{"formula": "hexagonal zinc(II) sulfide", "case": "at 7.5 GPa", "xc": "PET-OMAD-S (machine-learned potential)", "Voigt–Reuss–Hill shear modulus [GPa]": 32.98, "Young's modulus (Voigt–Reuss–Hill average) [GPa]": 89.91, "single-crystal elastic constant C11 [GPa]": 156.3, "single-crystal elastic constant C12 [GPa]": 93.01, "single-crystal elastic constant C13 [GPa]": 75.21, "single-crystal elastic constant C33 [GPa]": 185.9, "expt.": "ZnS (P63mc) at ambient pressure: shear modulus = 33.3 GPa (single crystal), Young's modulus = 87.3 GPa (single crystal), C11 = 131.2 GPa, C12 = 59 GPa (single crystal, ultrasonic), C13 = 45 GPa (single crystal, ultrasonic), C33 = 140 GPa (single crystal, ultrasonic)"}
{"formula": "rock-salt MgS", "sg": "Fm-3m", "xc": "GGA-PBEsol", "Voigt–Reuss–Hill shear modulus [GPa]": 54.96, "Young's modulus (Voigt–Reuss–Hill average) [GPa]": 133.6, "single-crystal elastic constant C11 [GPa]": 153.1, "single-crystal elastic constant C12 [GPa]": 40.97, "single-crystal elastic constant C44 [GPa]": 54.22}
{"formula": "rock salt potassium iodide", "xc": "DFT-LDA", "Voigt–Reuss–Hill shear modulus [GPa]": 7.38, "Young's modulus (Voigt–Reuss–Hill average) [GPa]": 19.22, "single-crystal elastic constant C11 [GPa]": 40.85, "single-crystal elastic constant C12 [GPa]": 3.87, "single-crystal elastic constant C44 [GPa]": 3.54, "expt.": "shear modulus = 5.96 GPa, Young's modulus = 15 GPa (polycrystal, 298 K), C11 = 27 GPa (NaCl type, single crystal), C12 = 4.3 GPa (adiabatic), C44 = 3.69 GPa (single crystal, 300 K)"}
{"formula": "beryllium cadmium telluride (Be3CdTe4)", "sg": "P-43m", "xc": "GGA-PBEsol", "Voigt–Reuss–Hill shear modulus [GPa]": 28.12, "Young's modulus (Voigt–Reuss–Hill average) [GPa]": 72.00, "maximum zone-centre vibrational frequency of the computational cell [1/cm]": 478.1, "CdTe–BeTe mixing energy (F-43m endmembers as reference) [meV atom⁻¹]": 59.22, "Poisson's ratio (Voigt–Reuss–Hill average)": 0.280, "polycrystalline longitudinal sound velocity [km s⁻¹]": 4.128}
{"formula": "cubic boron nitride", "xc": "GFN1-xTB (tight binding)", "Voigt–Reuss–Hill shear modulus [GPa]": 359.4, "Young's modulus (Voigt–Reuss–Hill average) [GPa]": 824.7, "single-crystal elastic constant C11 [GPa]": 752.0, "single-crystal elastic constant C12 [GPa]": 208.6, "single-crystal elastic constant C44 [GPa]": 433.4, "Poisson's ratio (Voigt–Reuss–Hill average)": 0.147, "expt.": "shear modulus = 405 GPa (cubic (c-BN)), Young's modulus = 900 GPa (cubic, polycrystal, 298 K, binderless sintered, grain size 2-12 um), C11 = 820 GPa, C12 = 190 GPa (cubic (c-BN)), C44 = 480 GPa, Poisson's ratio = 0.15 (cubic)"}
{"formula": "titanium orthosilicate (TiSiO4)", "sg": "I-4m2", "xc": "rigid-ion Morse (force field)", "Voigt–Reuss–Hill shear modulus [GPa]": 89.13, "Young's modulus (Voigt–Reuss–Hill average) [GPa]": 236.1, "single-crystal elastic constant C11 [GPa]": 341.0, "single-crystal elastic constant C12 [GPa]": 208.9, "single-crystal elastic constant C13 [GPa]": 183.8, "single-crystal elastic constant C33 [GPa]": 239.5}
{"formula": "tetragonal barium tungstate", "xc": "GGA-PBEsol", "Voigt–Reuss–Hill shear modulus [GPa]": 25.27, "Young's modulus (Voigt–Reuss–Hill average) [GPa]": 66.89, "single-crystal elastic constant C11 [GPa]": 98.35, "single-crystal elastic constant C12 [GPa]": 59.51, "single-crystal elastic constant C13 [GPa]": 43.93}
{"formula": "α-KHF2", "sg": "I4/mcm", "xc": "GGA-PBEsol", "Voigt–Reuss–Hill shear modulus [GPa]": 15.03, "Young's modulus (Voigt–Reuss–Hill average) [GPa]": 38.48, "single-crystal elastic constant C11 [GPa]": 52.47, "single-crystal elastic constant C12 [GPa]": 25.29, "single-crystal elastic constant C13 [GPa]": 15.07}
{"formula": "aluminum scandium indium nitride (AlScIn2N4)", "sg": "R3m", "xc": "PET-OMat-S+D3(BJ) (machine-learned potential)", "Voigt–Reuss–Hill shear modulus [GPa]": 115.4, "Young's modulus (Voigt–Reuss–Hill average) [GPa]": 288.9, "single-crystal elastic constant C11 [GPa]": 363.5, "single-crystal elastic constant C12 [GPa]": 131.8, "single-crystal elastic constant C13 [GPa]": 89.45, "single-crystal elastic constant C33 [GPa]": 397.0}
{"formula": "intermetallic MoPt", "sg": "Pmma", "xc": "PET-OMAD-S (machine-learned potential)", "Voigt–Reuss–Hill shear modulus [GPa]": 141.7, "Young's modulus (Voigt–Reuss–Hill average) [GPa]": 365.2, "Poisson's ratio (Voigt–Reuss–Hill average)": 0.288, "polycrystalline longitudinal sound velocity [km s⁻¹]": 5.414, "transverse elastic wave velocity in the polycrystal [km s⁻¹]": 2.952, "elastic Debye temperature θD [K]": 398.7}
{"formula": "potassium yttrium oxide (KYO2)", "sg": "R-3m", "case": "at the lattice parameters of KLaO2", "xc": "BLYP", "Voigt–Reuss–Hill shear modulus [GPa]": 32.03, "Young's modulus (Voigt–Reuss–Hill average) [GPa]": 75.22, "single-crystal elastic constant C11 [GPa]": 110.1, "single-crystal elastic constant C12 [GPa]": 21.94, "single-crystal elastic constant C13 [GPa]": 3.56}
{"formula": "AlBP2", "sg": "P-4m2", "case": "+1% uniaxial deformation along [100]", "xc": "GGA-PBEsol", "Voigt–Reuss–Hill shear modulus [GPa]": 74.55, "Young's modulus (Voigt–Reuss–Hill average) [GPa]": 183.3, "energy difference ΔE with respect to the unstrained lattice [meV atom⁻¹]": 0.887, "uniaxial stress (tension positive) [GPa]": 1.946, "Poisson's ratio (Voigt–Reuss–Hill average)": 0.229}
{"formula": "GeSiC2", "sg": "R3m", "case": "-2.4% biaxial strain in the (11-20) plane", "xc": "GGA-PBEsol", "Voigt–Reuss–Hill shear modulus [GPa]": 155.4, "Young's modulus (Voigt–Reuss–Hill average) [GPa]": 376.0, "energy difference ΔE with respect to the unstrained lattice [meV atom⁻¹]": 20.89, "average of the two in-plane principal stresses (tension taken as positive) [GPa]": -12.36, "Poisson's ratio (Voigt–Reuss–Hill average)": 0.210, "polycrystalline longitudinal sound velocity [km s⁻¹]": 9.519}
{"formula": "CuBr", "sg": "P63mc", "xc": "PET-OMAD-S (machine-learned potential)", "Voigt–Reuss–Hill shear modulus [GPa]": 9.80, "Young's modulus (Voigt–Reuss–Hill average) [GPa]": 27.70, "single-crystal elastic constant C11 [GPa]": 66.23, "single-crystal elastic constant C12 [GPa]": 48.98, "single-crystal elastic constant C13 [GPa]": 42.86, "single-crystal elastic constant C33 [GPa]": 81.50}
{"formula": "indium(III) nitride (InN)", "case": "+0.5% uniaxial deformation along [0001]", "xc": "GGA-PBEsol", "Voigt–Reuss–Hill shear modulus [GPa]": 53.94, "Young's modulus (Voigt–Reuss–Hill average) [GPa]": 142.7, "single-crystal elastic constant C11 [GPa]": 212.2, "single-crystal elastic constant C12 [GPa]": 104.6, "single-crystal elastic constant C13 [GPa]": 86.67, "single-crystal elastic constant C33 [GPa]": 225.9, "expt.": "InN (P63mc): C11 = 225 GPa (film, grazing-incidence inelastic x-ray scattering), C13 = 108 GPa (film, grazing-incidence inelastic x-ray scattering), C33 = 265 GPa (film, grazing-incidence inelastic x-ray scattering); unstrained InN (wurtzite, P63mc): C12 = 104 GPa (300 K)"}
{"formula": "AlB2-type titanium diboride", "sg": "P6/mmm", "xc": "PET-OMAD-S (machine-learned potential)", "Voigt–Reuss–Hill shear modulus [GPa]": 248.3, "Young's modulus (Voigt–Reuss–Hill average) [GPa]": 555.5, "single-crystal elastic constant C11 [GPa]": 638.1, "single-crystal elastic constant C12 [GPa]": 61.10, "single-crystal elastic constant C13 [GPa]": 92.18, "single-crystal elastic constant C33 [GPa]": 441.5, "expt.": "shear modulus = 241 GPa (ceramic, ultrasonic velocity), Young's modulus = 550 GPa (C32), C11 = 690 GPa (single crystal), C12 = 49 GPa (by resonant ultrasound spectroscopy, on a single crystal), C13 = 99 GPa (hexagonal), C33 = 440 GPa (hexagonal, single crystal, 298 K)"}
{"formula": "CsCl-type TaMo", "case": "at the lattice parameters of WMo", "xc": "EAM (force field)", "Voigt–Reuss–Hill shear modulus [GPa]": 95.66, "Young's modulus (Voigt–Reuss–Hill average) [GPa]": 256.0, "single-crystal elastic constant C11 [GPa]": 359.3, "single-crystal elastic constant C12 [GPa]": 215.2, "single-crystal elastic constant C44 [GPa]": 115.6, "Poisson's ratio (Voigt–Reuss–Hill average)": 0.338}
{"formula": "calcium magnesium sulfide (Ca3MgS4)", "sg": "Pm-3m", "xc": "GGA-PBEsol", "Voigt–Reuss–Hill shear modulus [GPa]": 43.31, "Young's modulus (Voigt–Reuss–Hill average) [GPa]": 106.2, "maximum zone-centre vibrational frequency of the computational cell [1/cm]": 285.0, "CaS–MgS mixing energy (Fm-3m endmembers as reference) [meV atom⁻¹]": 48.30, "Poisson's ratio (Voigt–Reuss–Hill average)": 0.226, "polycrystalline longitudinal sound velocity [km s⁻¹]": 6.783}
{"formula": "NbMoSiC", "sg": "P-6m2", "xc": "SevenNet-0 (machine-learned potential)", "Voigt–Reuss–Hill shear modulus [GPa]": 56.14, "Young's modulus (Voigt–Reuss–Hill average) [GPa]": 155.9, "single-crystal elastic constant C11 [GPa]": 292.5, "single-crystal elastic constant C12 [GPa]": 193.4, "single-crystal elastic constant C13 [GPa]": 213.7, "single-crystal elastic constant C33 [GPa]": 270.2}
{"formula": "antifluorite lithium telluride", "sg": "Fm-3m", "xc": "GGA-PBE", "Voigt–Reuss–Hill shear modulus [GPa]": 18.59, "Young's modulus (Voigt–Reuss–Hill average) [GPa]": 45.04, "single-crystal elastic constant C11 [GPa]": 46.83, "single-crystal elastic constant C12 [GPa]": 15.59, "single-crystal elastic constant C44 [GPa]": 20.88, "maximum zone-centre vibrational frequency of the computational cell [1/cm]": 390.0}
{"formula": "intermetallic ScAu4", "sg": "I4/m", "xc": "PET-OMAD-S (machine-learned potential)", "Voigt–Reuss–Hill shear modulus [GPa]": 46.16, "Young's modulus (Voigt–Reuss–Hill average) [GPa]": 124.9, "single-crystal elastic constant C11 [GPa]": 184.7, "single-crystal elastic constant C12 [GPa]": 116.7, "single-crystal elastic constant C13 [GPa]": 122.2, "single-crystal elastic constant C33 [GPa]": 185.3}
{"formula": "Ag3Rh", "sg": "Pm-3m", "xc": "PET-OMAD-S (machine-learned potential)", "Voigt–Reuss–Hill shear modulus [GPa]": 35.30, "Young's modulus (Voigt–Reuss–Hill average) [GPa]": 97.99, "maximum zone-centre vibrational frequency of the computational cell [1/cm]": 198.4, "mixing enthalpy (reference states: Rh and Ag, both in space group Fm-3m) [meV atom⁻¹]": 255.1, "Poisson's ratio (Voigt–Reuss–Hill average)": 0.388, "polycrystalline longitudinal sound velocity [km s⁻¹]": 4.148}
{"formula": "tin zirconium selenide (SnZrSe4)", "sg": "I-4", "xc": "PET-OMAD-S (machine-learned potential)", "Voigt–Reuss–Hill shear modulus [GPa]": 4.13, "Young's modulus (Voigt–Reuss–Hill average) [GPa]": 11.01, "single-crystal elastic constant C11 [GPa]": 13.79, "single-crystal elastic constant C12 [GPa]": 8.31, "single-crystal elastic constant C13 [GPa]": 15.20, "single-crystal elastic constant C33 [GPa]": 24.56}
{"formula": "CuAu-ordered Ga2PAs", "case": "(001) biaxial strain, ε = +1.5%", "xc": "GGA-PBEsol", "Voigt–Reuss–Hill shear modulus [GPa]": 46.96, "Young's modulus (Voigt–Reuss–Hill average) [GPa]": 115.7, "single-crystal elastic constant C11 [GPa]": 140.1, "single-crystal elastic constant C12 [GPa]": 24.25, "single-crystal elastic constant C13 [GPa]": 51.67}
{"formula": "niobium aluminum carbide (NbAlC2)", "sg": "P3m1", "xc": "PET-OMat-S (machine-learned potential)", "Voigt–Reuss–Hill shear modulus [GPa]": 88.38, "Young's modulus (Voigt–Reuss–Hill average) [GPa]": 230.4, "single-crystal elastic constant C11 [GPa]": 313.6, "single-crystal elastic constant C12 [GPa]": 195.7, "single-crystal elastic constant C13 [GPa]": 96.11, "single-crystal elastic constant C33 [GPa]": 358.0}
{"formula": "intermetallic NaZn2", "sg": "Fd-3m", "xc": "PET-OMAD-S (machine-learned potential)", "Voigt–Reuss–Hill shear modulus [GPa]": 22.43, "Young's modulus (Voigt–Reuss–Hill average) [GPa]": 56.67, "single-crystal elastic constant C11 [GPa]": 66.24, "single-crystal elastic constant C12 [GPa]": 26.67, "single-crystal elastic constant C44 [GPa]": 24.40, "Poisson's ratio (Voigt–Reuss–Hill average)": 0.263}
{"formula": "silver aluminum disulfide (AgAlS2)", "sg": "P3m1", "case": "+1.5% uniaxial deformation along [0001]", "xc": "GGA-PBEsol", "Voigt–Reuss–Hill shear modulus [GPa]": 37.11, "Young's modulus (Voigt–Reuss–Hill average) [GPa]": 97.06, "single-crystal elastic constant C11 [GPa]": 136.1, "single-crystal elastic constant C12 [GPa]": 49.37, "single-crystal elastic constant C13 [GPa]": 51.42}
{"formula": "InBN2", "sg": "P-4m2", "case": "-1% biaxial strain in the (110) plane", "xc": "GGA-PBEsol", "Voigt–Reuss–Hill shear modulus [GPa]": 114.4, "Young's modulus (Voigt–Reuss–Hill average) [GPa]": 294.4, "energy difference ΔE with respect to the unstrained lattice [meV atom⁻¹]": 2.408, "average of the two in-plane principal stresses (tension taken as positive) [GPa]": -3.748, "Poisson's ratio (Voigt–Reuss–Hill average)": 0.286}
{"formula": "magnesium scandium boride (MgScB4)", "sg": "Pmmm", "xc": "PET-OMAD-S (machine-learned potential)", "Voigt–Reuss–Hill shear modulus [GPa]": 152.9, "Young's modulus (Voigt–Reuss–Hill average) [GPa]": 350.0, "maximum zone-centre vibrational frequency of the computational cell [1/cm]": 802.9, "MgB2–ScB2 mixing energy (P6/mmm endmembers as reference) [meV atom⁻¹]": 14.54, "Poisson's ratio (Voigt–Reuss–Hill average)": 0.145, "polycrystalline longitudinal sound velocity [km s⁻¹]": 10.67}
{"formula": "aluminum indium phosphide (Al3InP4)", "sg": "P-43m", "xc": "PET-OMAD-S (machine-learned potential)", "Voigt–Reuss–Hill shear modulus [GPa]": 37.51, "Young's modulus (Voigt–Reuss–Hill average) [GPa]": 97.06, "maximum zone-centre vibrational frequency of the computational cell [1/cm]": 420.0, "InP–AlP mixing energy (F-43m endmembers as reference) [meV atom⁻¹]": 9.761, "Poisson's ratio (Voigt–Reuss–Hill average)": 0.294, "HV (empirical estimate) [GPa]": 5.664}
{"formula": "mercury aluminum sulfide (HgAl2S4)", "sg": "I-4", "xc": "PET-OMAD-S (machine-learned potential)", "Voigt–Reuss–Hill shear modulus [GPa]": 22.59, "Young's modulus (Voigt–Reuss–Hill average) [GPa]": 57.01, "single-crystal elastic constant C11 [GPa]": 59.17, "single-crystal elastic constant C12 [GPa]": 27.83, "single-crystal elastic constant C13 [GPa]": 31.98, "single-crystal elastic constant C33 [GPa]": 57.53}
{"formula": "magnesium zinc oxide (Mg3ZnO4)", "sg": "Pm-3m", "case": "(001) biaxial strain, ε = -3%", "xc": "GGA-PBEsol", "Voigt–Reuss–Hill shear modulus [GPa]": 121.8, "Young's modulus (Voigt–Reuss–Hill average) [GPa]": 300.9, "energy difference ΔE with respect to the unstrained lattice [meV atom⁻¹]": 19.55, "average of the two in-plane principal stresses (tension taken as positive) [GPa]": -11.26, "Poisson's ratio (Voigt–Reuss–Hill average)": 0.235}